compound; space group; case; method; remark; result; observed
calcium hexaboride; Pm-3m, #221; -; PET-OMAD-S (machine-learned potential); -; cell volume per atom 10.1 Å3/atom; volume 10.21 Å³/atom (diffraction)
SnSi3CGe3; Pmm2, #25; -3.6% biaxial strain in the (001) plane; DFT (LDA); -; average DOS within approximately ±0.2 eV of the Fermi level 0.165 states/eV per atom; -
cobalt nickel boride (CoNiB2); Amm2, #38; +3% biaxial strain in the (001) plane; DFT-PBEsol; doubtful; average in-plane normal stress (+ tensile, − compressive) 13.51 GPa; -
samarium chromium phosphide (Sm4Cr3P6); R-3m, #166; -; DFT-PBE; -; "lattice parameter a 6.976 Å; c 21.40 Å"; -
ordered Ge0.25Si0.75O2; C2, #5; -1.5% biaxial strain in the (001) plane; DFT-PBE; -; "lattice parameter a 7.098 Å; lattice parameter b 7.095 Å; c 7.105 Å; crystallographic density D_x 2.644 g/cm3; average nearest-neighbor distance ⟨d_NN⟩ 1.639 Å; minimum first-shell distance around Ge 1.753 Å"; -
ordered Ga0.2Al0.8Sb; Cm, #8; -1.2% biaxial strain in the (100) plane; DFT-PBE; -; "longest Sb–X distance (X = first-shell neighbor) 2.695 Å; strain component in the direction normal to (100) 0.766 %"; -
titanium tantalum niobium oxide (TiTa2NbO8); Cmm2, #35; -; DFT-PBE; -; cell volume per atom 11.7 Å3/atom; -
intermetallic CoCu3Al6; P3m1, #156; -; DFT-PBE; -; largest on-site spin moment 0.000 μ_B; -
cubic strontium fluoride; -; -; GW (G0W0@PBE); -; calculated E_g^dir 10.33 eV; -
K2NaCl3; P-3m1; +0.75% biaxial strain in the (0001) plane; GW (G0W0@LDA); -; calculated E_g^dir 7.994 eV; -
SnCdGe2As4; Cm; -; DFT-PBEsol; -; average DOS within approximately ±0.2 eV of the Fermi level 0.328 states/eV per atom; -
silver copper oxide (AgCuO4); Amm2, #38; -; DFT-PBE; -; average DOS within approximately ±0.2 eV of the Fermi level 0.796 states/eV per atom; -
Sr2Cu3O4Cl2; I4/mmm; -; DFT (LDA); -; cell volume per atom 16.0 Å3/atom; volume 17.07 Å³/atom (diffraction)
intermetallic PtMn; P4/mmm, #123; -; r²SCAN+rVV10; not the ground state; calculated VBM–CBM gap 0.00 eV; band gap 0 eV (metallic, no gap)
loellingite iron diarsenide; -; -; PET-MAD-S 1.6 (machine-learned potential); -; "G_VRH 118.8 GPa; E_VRH 276.5 GPa; Hill-averaged Poisson ratio 0.163; polycrystalline longitudinal elastic wave velocity v_l 6.234 km/s; isotropic aggregate V_S 3.955 km/s; Debye characteristic temperature from elastic data 525.3 K"; Debye temperature 510 K (single crystal, calorimetric, specific heat)
Mg4STe3; P-4m2; -; DFT-PBE; -; min. optical phonon freq. at Γ (imag. as negative) 45.93 1/cm; -